1. silver cobalt fluoride Ag3Co2F7 (P1, No. 1): r2SCAN+U atomic volume 13.4 Å3/atom
2. cobalt aluminum oxide CoAlO3 (R32, No. 155): r2SCAN+U atomic volume 8.5 Å3/atom
3. Be3Ti5Ta2N9 (R3m): r2SCAN meta-GGA atomic volume 9.1 Å3/atom
4. Ba2Bi3 intermetallic (Fmmm, No. 69): GGA-PBE atomic volume 39.9 Å3/atom; vs experiment: Ba2Bi3 (Immm): volume 38.43 Å³/atom (293 K, diffraction)
5. LiNiFeF5 (C2/c): r2SCAN+U atomic volume 12.9 Å3/atom
6. MnPtBe intermetallic (P-62m, No. 189): r2SCAN meta-GGA atomic volume 12.8 Å3/atom
7. Pt2Cd7Zn intermetallic (R-3m, No. 166): r2SCAN meta-GGA atomic volume 23.4 Å3/atom
8. Ba2LuOsO6 (Fm-3m): r2SCAN meta-GGA atomic volume 14.3 Å3/atom
9. radium strontium oxide Ra7SrO8 (P4/mmm, No. 123): r2SCAN+rVV10 atomic volume 22.4 Å3/atom
10. MgPd2Al intermetallic (Fm-3m, No. 225), no spin: r2SCAN meta-GGA atomic volume 14.8 Å3/atom
11. TiSnS3 (Pnma): r2SCAN+rVV10 atomic volume 20.0 Å3/atom
12. CaTiN2 (P4/nmm): r2SCAN meta-GGA atomic volume 13.4 Å3/atom; vs experiment: CaTiN2 (Pmmn): volume 13.41 Å³/atom (293 K, diffraction)